According to r2SCAN meta-GGA, a neutral vacant N site in HfN₄Sc₅ [#12] has a ΔM_tot per vacancy of 0.00 Bohr magnetons.

At the HSE06 hybrid DFT level, Zr4O5N2 [I4cm] shows a mean atomic volume of 11.8 Å³/atom.

At the HSE06 hybrid DFT level, Ag₂In₂Se₃Te [#5] shows a calculated lowest direct bandgap of 0.91 eV and a bandgap calculated with spin–orbit coupling (SOC) of 0.80 eV.

At the r2SCAN+rVV10 level, silver(II) fluoride (AgF₂) [#60] shows a bulk elastic modulus of 43 GPa.

According to r2SCAN meta-GGA, Li3YCu8 [P3m1] (remark: −2.32 eV on another face) has a r2SCAN-calculated sulfur adsorption energy ΔE_S of -3.00 eV.

At the r2SCAN meta-GGA level, Al₂FeMn [#47] shows a largest site-resolved magnetic moment of 3.29 Bohr magnetons, a Js of 0.00 T and a magnitude of the spin polarisation of the Fermi-level density of states of 0.00 %. As measured, Al2FeMn (alloy, Pm-3m) has a saturation moment per atom of 0.44 μB (2 K, SQUID).

According to r2SCAN+rVV10, orthorhombic strontium plumbate (121) has a surface energy per unit area of 1.19 J/m².

At the r2SCAN meta-GGA level, a neutral vacant In site in InN₃Zr₄ [#194] (In-rich) shows a formation energy of 2.66 eV.